DFT results

| formula | symmetry | case | theory | result | experiment |
|---|---|---|---|---|---|
| orthorhombic TiW$_2$NbC$_4$ | Pmm2, No. 25 | 15 GPa | r2SCAN | DOS within ~0.2 eV of E$_F$ 0.533 states/eV per atom | - |
| trigonal KAgCl$_2$ (potassium dichloroargentate(I)) | P$\bar{3}$m1, No. 164 | - | PBE | directionally averaged hole effective mass (harmonic mean) 1.537 mₑ | - |
| GaS (gallium monosulfide) | - | 2D form, uniaxial strain of +1.6% parallel to the shortest primitive vector | PW91 | electron affinity (EA) 4.22 eV | - |
| alpha-trisilicon tetranitride | - | (0001) in-plane biaxial strain of -1.2% | SevenNet-0 (machine-learned potential) | volume per atom 10.5 Å³ per atom | unstrained Si3N4 (P31c): volume = 10.49 Å³/atom (diffraction) |